First-principles data

rhombohedral perovskite AlLaO3 / PBE0 / formation energy: -3.47 eV per atom; vs observed: formation enthalpy = -1801.6 kJ/mol (perovskite, 298 K)
W5B21 (P63/m) / r2SCAN+rVV10 / G (polycrystalline average): 258 GPa / tensile modulus (isotropic): 600 GPa / effective isotropic Poisson ratio: 0.163
rutile ZnF2 / vdW-DF-cx / mean atomic volume: 11.7 Å3/atom; vs observed: volume = 11.56 Å³/atom (diffraction)
cubic Mo4GaS8 / r2SCAN-L / formation energy: -0.91 eV per atom
Mn2Nb Laves phase / HSE06 / mean atomic volume: 16.4 Å3/atom
alpha-GaAgO2 / vdW-DF-cx / mean atomic volume: 12.0 Å3/atom; vs observed: GaAgO2 (Pna21): volume = 13.59 Å³/atom (293 K, diffraction)
β-Ga2Se3 / r2SCAN0 / a-axis lattice constant: 6.699 angstrom / lattice parameter b: 11.778 angstrom / c: 6.662 angstrom / lattice angle β: 108.56 degrees; vs observed: a = 6.66 Å (diffraction structure determination, on the paper's own axes)
Tl2TeI6 (P21/c) / r2SCAN / energy of cohesion: 2.00 eV per atom
Ta2Rb3AsS11 (Cc) / r2SCANh / calculated band gap Eg: 2.79 eV; vs observed: optical gap = 2.21 eV (powder, electronic absorption spectroscopy)
copper metaborate CuB2O4 / PBE0 / a-axis lattice constant: 11.477 angstrom / c: 5.626 angstrom; vs observed: a = 11.506, c = 5.644 Å (tetragonal)
MnV2O4 (Fd-3m) / revTPSS / a-axis lattice constant: 8.450 angstrom; vs observed: a = 8.52 Å (diffraction)
alpha-FeP4 / BLYP / mean atomic volume: 15.5 Å3/atom; vs observed: FeP4 (C2221): volume = 14.13 Å³/atom (diffraction)
InTi2C MAX phase / RPBE / formation energy: -0.65 eV per atom
beta-Cs2SO4 / MS2 (remark: without LO-TO splitting) / highest optical phonon frequency at Γ: 1124 cm-1
calcite-type FeBO3 / revPBE / a-axis lattice constant: 4.688 angstrom / c: 14.832 angstrom; vs observed: a = 4.628, c = 14.488 Å (calcite type, 298 K, X-ray powder diffraction)
CdI2-type TiCl2 (P-3m1) / BEEF-vdW, with its ensemble's spread (remark: it relaxed far from the starting structure) / formation energy: -1.57 eV per atom; vs observed: formation enthalpy = -123 kcal/mol (298 K)
antifluorite K2Se / revPBE / mean atomic volume: 40.9 Å3/atom; vs observed: volume = 37.69 Å³/atom (diffraction)
delta-Y2S3 / PBE0 / formation energy: -2.34 eV per atom; vs observed: formation enthalpy = -1180 kJ/mol, or -2.446 eV/atom (298 K)
Ba3GeS5 (Pnma) / PBEsol / a-axis lattice constant: 11.858 angstrom / lattice parameter b: 9.500 angstrom / c: 8.517 angstrom; vs observed: a = 12.053, b = 9.55, c = 8.598 Å (296 K, diffraction, on the paper's own axes)
rock salt PbS / LAK / G (polycrystalline average): 29.7 GPa / tensile modulus (isotropic): 74.9 GPa / effective isotropic Poisson ratio: 0.263 / C11: 117 GPa / C12: 20.4 GPa / C13: 20.4 GPa; vs observed: shear modulus = 31.9 GPa (galena, single crystal, 298 K), Young's modulus = 83.3 GPa (galena, isotropic mean value for mineral), Poisson's ratio = 0.28 (galena, isotropic mean value for mineral), C11 = 124 GPa (300 K), C12 = 29.8 GPa (300 K)
rock-salt LaSb (Fm-3m) / vdW-DF3-opt2 / a-axis lattice constant: 6.496 angstrom; vs observed: a = 6.501 Å (diffraction)
LiH3Se2O6 (Pc) / vdW-DF3-opt2 / mean atomic volume: 10.6 Å3/atom; vs observed: volume = 10.82 Å³/atom (diffraction)
rock salt RbCl (Fm-3m) / r2SCAN / bulk modulus: 17 GPa; vs observed: bulk modulus = 16.3 GPa (rock salt, 298 K, adiabatic, from single-crystal elastic constants, ultrasonic pulse)
UB2 (P6/mmm) / RPBE / spin magnetic moment μS on the uranium atom: 0.00 μ_B
YGa2 (P6/mmm) / rVV10 / formation energy: -0.60 eV per atom; vs observed: formation enthalpy = -204.3 kJ/mol (powder, high-temperature direct synthesis calorimetry)
orthorhombic CrSmO3 / PBE0 / mean atomic volume: 11.2 Å3/atom; vs observed: CrSmO3 (Pm-3m): volume = 11.50 Å³/atom (diffraction)
GaSb / HSE06 / maximum Gamma-point phonon wavenumber with the LO-TO correction: 235 cm-1 / LO phonon frequency at Γ: 235 cm-1; vs observed: zone-centre LO phonon = 7.19 THz (cubic)
antifluorite Na2Se (Fm-3m) / PBE0 / mean atomic volume: 26.1 Å3/atom; vs observed: volume = 26.31 Å³/atom (diffraction)
RhGe (Pnma) / LDA / a-axis lattice constant: 5.607 angstrom / lattice parameter b: 3.261 angstrom / c: 6.360 angstrom; vs observed: a = 5.704, b = 3.215, c = 6.504 Å (orthorhombic MnP-type, Pnma setting, single crystal X-ray diffraction, on the paper's own axes)
Mn5Si3-type Zr5Si3 / revPBE / P-wave velocity: 6.38 km/s / transverse acoustic velocity: 3.77 km/s / Debye temperature TD: 461 K; vs observed: Debye temperature = 434 K (calorimetric, low-temperature specific heat)
MgO, on the r2SCAN structure / PBE0 / calculated band gap Eg: 7.28 eV; vs observed: band gap = 7.8 eV (direct)
AsSeI (P21/c) / SCAN / mean atomic volume: 31.6 Å3/atom; vs observed: volume = 30.09 Å³/atom (diffraction)